* zirconium niobium silicide (ZrNb3Si4) (Pmm2, #25): MS2 calculated band gap 0.00 eV
* GeSb2Se2Te2, 2D form, +3.6% equibiaxial in-plane strain: HSEsol calculated band gap 0.40 eV
* copper cobalt sulfide (CuCo2S4) (Fd-3m, #227), under 1.5 GPa: HSE06 hybrid DFT calculated band gap 0.00 eV [observed: CuCo2S4 (Fd-3m) at ambient pressure: band gap 0 eV (a metal, no gap)]
* CsCuH2O2 (C2): r2SCAN meta-GGA calculated band gap 2.79 eV
* α-BeI2: PBE+D3 calculated band gap 3.80 eV
* ordered InP0.2As0.8 (R3m, #160): DFT (PBE) calculated band gap 0.00 eV
* Cr2AlNbTe6 (R3): HSE06 hybrid DFT calculated band gap 0.00 eV
* Ba2TiTaO6 (P4/mmm): revPBE calculated band gap 0.00 eV
* calcium lanthanum scandium oxide (CaLaScO4) (I4mm, #107): DFT (PBE) calculated band gap 3.50 eV
* ilmenite NaBiO3 (R-3, #148): PBE0@PBE calculated band gap 3.30 eV [observed: band gap 2.6 eV]
* ZnSiO3 (R32, #155), biaxial ε∥ = +2%, (0001) plane: HSE06@PBE calculated band gap 4.56 eV
* lithium manganese niobium oxide (LiMnNbO4) (Imma, #74): DFT-LDA (remark: not the ground state) calculated band gap 0.00 eV